Crystal	Symmetry	Case	Functional	Volume per atom [A^3/atom]	expt.
MgSn5Te6	C2/m	-	HSE	31	-
LiAlSe2	I4/mcm	-	GGA-PBEsol	20	-
HfNi4S4	I-42m	-	GGA-PBEsol	16	-
GaAlNSb	P3m1	-	r²SCAN	19	-
Li2MoO4	Fd-3m	-	HSE	11	Li2MoO4 (R-3): volume = 13.49 Å³/atom (150 K, diffraction)
CdZnS2	P-4m2	under biaxial strain of +1.6% in the (110) plane	GGA-PBEsol	22	-
SnSi3O8	Immm	uniaxially strained by -0.75% along [100]	GGA-PBEsol	9	-
CdZn4S2Se3	R3m	-	PET-OMat-S (machine-learned potential)	23	-
W3MoN4	Fdd2	-	r²SCAN	10	-
TlNbOBr4	C2	-0.8% biaxial strain in the (010) plane	rev-vdW-DF2	27	-
ZnPd2Ag	Fm-3m	-	GGA-PBEsol	15	-
In7GaP2As6	Pmm2	under biaxial strain of +1% in the (001) plane	GAM	29	-